DFT results

formula; space group; system; measured; functional; result
BeSe; P63/mmc, no. 194; -; -; HSE; volume 14.6 Å³ per atom
K3CoF6; Fm-3m, no. 225; -; -; r²SCAN; "electronic permittivity 2.17; lowest optical vibration at Γ -79 cm⁻¹; highest vibration at Γ, with the longitudinal shift 633 cm⁻¹"
Cs2LiTlF6; Fm-3m, no. 225; -; -; HSE; calculated band gap 5.45 eV
SmPt2Si2; P4/nmm, no. 129; (103) surface; -; r²SCAN; work function 4.17 eV
Sr2SbI; R-3m; -; -; r²SCAN+rVV10; volume 39.3 Å³ per atom
Pt4Si; P4/nmm, no. 129; -; -; r²SCAN; root-mean-square Fermi velocity 6.05 10⁵ m/s
zinc blende ZnSe; F-43m, no. 216; -; volume = 22.76 Å³/atom (diffraction); r²SCAN+rVV10; volume 22.4 Å³ per atom
Tl2CdGeSe4; I-42m, no. 121; -; -; r²SCAN+rVV10; net moment 0.00 μB per atom
cubic TiAl3; -; -; TiAl3 (I4/mmm): formation enthalpy = -149.6 kJ/mol (from fcc Al and alpha-Ti); r²SCAN; energy of formation -0.41 eV per atom
NaTlSe2; R-3m, no. 166; -; -; r²SCAN; "density 6.29 g/cm³; energy above competing phases 37 meV/atom; cohesive energy 2.71 eV/atom"
CeNiAl2; Cmcm, no. 63; -; -; PBEsol, fully quasi-harmonic; mean linear thermal expansion at 300 K in the full quasi-harmonic approximation by PBEsol 8.5 10⁻⁶/K
Li2SiF6; P321, no. 150; -; -; HSE06, on the structure from r²SCAN+rVV10; electronic permittivity in HSE06 1.92